Q: What does HSE give for orthorhombic Co2Ag3Ru3 (Amm2)?
A: The N(E) within ~0.2 eV of E_F is 0.418 states/eV per atom, the spin polarisation in the vicinity of the Fermi level is -22.78 % and the maximum atom-resolved spin moment is 2.183 μB.

Q: What does r2SCAN+rVV10 give for hexagonal BP (P63/mmc)?
A: The computed minimum vertical band gap is 1.018 eV.
Measurements on BP (F-43m) find a smallest direct gap of 4.25 eV (film, photo- and electroreflectance).

Task: estimate the HSE result for tetragonal Ba2SrSn2O7 (I4/mmm) (15 GPa).
Answer: computed minimum vertical band gap 5.223 eV and reciprocal of the direction-averaged inverse hole effective mass 1.885 mₑ

Task: estimate the GGA-PBEsol result for tetragonal HfTiCoSi2 (I-4m2).
Answer: N(E) within ~0.2 eV of E_F 0.977 states/eV per atom, spin polarisation in the vicinity of the Fermi level 31.70 %, maximum atom-resolved spin moment 0.576 μB, MAE (positive for easy axis) 0.014 meV/atom, K_MCA (> 0 for an easy axis) 0.147 MJ/m³ and orbital moment of the most magnetic element 0.025 μB

Task: estimate the BEEF-vdW result for triclinic CoAg2Sb8 (P-1) (at the lattice parameters of CoNi2Sb8).
Answer: N(E) within ~0.4 eV of E_F 0.437 states/eV per atom

Task: estimate the PBEsol+DMFT result for cubic HfFeCu4 (F-43m).
Answer: largest long-lived d-shell local moment in the paramagnetic state 2.145 μB and maximum instantaneous local moment of a d shell 2.467 μB

Q: What does GGA-PBEsol give for WCu8 (I4/mmm)?
A: The ΔE_f is 0.20 eV/atom.

Task: estimate the GGA-PBEsol result for tetragonal HfRh (P4/mmm) (at the lattice parameters of NbRh).
Answer: mean distance to the closest neighbouring atom 2.768 Å and Hf-site bond length averaged over the 12 nearest neighbours 2.788 Å

Q: What does PBEsol+DMFT give for NiAu3In (I4mm) (at 10 GPa)?
A: The largest long-lived d-shell local moment in the paramagnetic state is 0.244 μB, the maximum instantaneous local moment of a d shell is 0.990 μB and the quasiparticle mass enhancement 1/Z is 1.598.

Task: estimate the LDA result for cubic Ti2O3 (Ia-3) (at the lattice parameters of Mn2O3).
Answer: magnetization M 0.10 μ_B/atom

Q: What does HSE give for hexagonal VPd3 (P63/mmc) (remark: doubtful)?
A: The volume is 14.8 Å^3/atom.
In experiments on VPd3 (I4/mmm), the volume is 14.34 Å³/atom (diffraction).

Q: What does GGA-PBEsol give for tetragonal PtNi2CuTi4 (P4mm)?
A: The lowest zone-center optical phonon frequency (negative if imaginary) is 62.23 cm-1.